Calculated properties

compound	space group	case	observed	functional	remark	result
BaCaCuAl	R3m	-	-	PBEsol	-	θ_D from elastic constants 155.5 K
Ag3PSe4	Pmn21	-	-	GW (G0W0@r2SCAN)	-	calculated lowest direct bandgap 1.509 eV
tetragonal CaZnGeSe4	I-4, No. 82	-	-	PBEsol	-	average volume per atom 26 Å³ per atom
wurtzite beryllium oxide	-	uniaxially strained by -1% along [11-20]	unstrained BeO (P63mc): band gap 10.6 eV	DD-r2SCANH	-	calculated lowest direct bandgap 11.58 eV
monoclinic VCu	P21/m, No. 11	-	-	optB88-vdW	-	D(E) averaged from about 0.2 eV below to about 0.2 eV above E_F 0.911 states/eV per atom
monoclinic SnSi7	Cm, No. 8	under biaxial strain of +1.6% in the (001) plane, other dimensions fixed	-	r2SCAN	-	min. optical phonon freq. at Γ (imag. as negative) 81.73 1/cm
tetragonal silver indium telluride	I-42d, No. 122	at p = 1 GPa	AgInTe2 (I-42d) at ambient pressure: highest zone-centre phonon 168 cm⁻¹ (far-infrared reflectivity)	r2SCAN	without LO-TO splitting	maximum zone-center phonon frequency (no LO-TO splitting) 170 1/cm
tetragonal ScZrRh2	P4/mmm, No. 123	-	-	MACE-MPA-0 (machine-learned potential)	-	polycrystalline shear modulus in the Voigt-Reuss-Hill approximation 40.54 GPa; Young's modulus (Voigt–Reuss–Hill average) 111.0 GPa; elastic modulus C11 184.9 GPa; elastic modulus C12 109.5 GPa; elastic modulus C13 122.2 GPa; elastic modulus C33 191.3 GPa
triclinic SrCa3Pb2Sn2O12	P1, No. 1	-	-	PBEsol	-	formation energy -2.1 eV/atom
orthorhombic CdHg2Te2Se	Cmc21, No. 36	-	-	PBEsol	-	average volume per atom 32 Å³ per atom
Ag4Al	Immm	-	-	r2SCAN	-	D(E) averaged from about 0.2 eV below to about 0.2 eV above E_F 0.232 states/eV per atom
tetragonal BaAu2P4	I4/mmm, No. 139	-	-	r2SCAN	-	D(E) averaged from about 0.2 eV below to about 0.2 eV above E_F 0.346 states/eV per atom
tetragonal Ni8Sn	I4/mmm, No. 139	-	-	PBEsol	-	magnetic moment 0.3 Bohr magnetons per atom
InPbSb2	R-3m	-	-	LAK	-	average volume per atom 32 Å³ per atom
rhombohedral Ti2InS	R3m, No. 160	-	-	PBEsol	-	min. optical phonon freq. at Γ (imag. as negative) 90.03 1/cm; phonon-induced electrical resistivity parallel to the basal plane at 300 K 25.67 μΩ-cm; phonon-limited resistivity along the c axis at 300 K 79.47 μΩ-cm; EPC constant λ 0.280; electron mean free path at 300 K 4.987 nm
trigonal Al2InP3	P3m1, No. 156	-	-	PET-OMat-S (machine-learned potential)	-	average volume per atom 23 Å³ per atom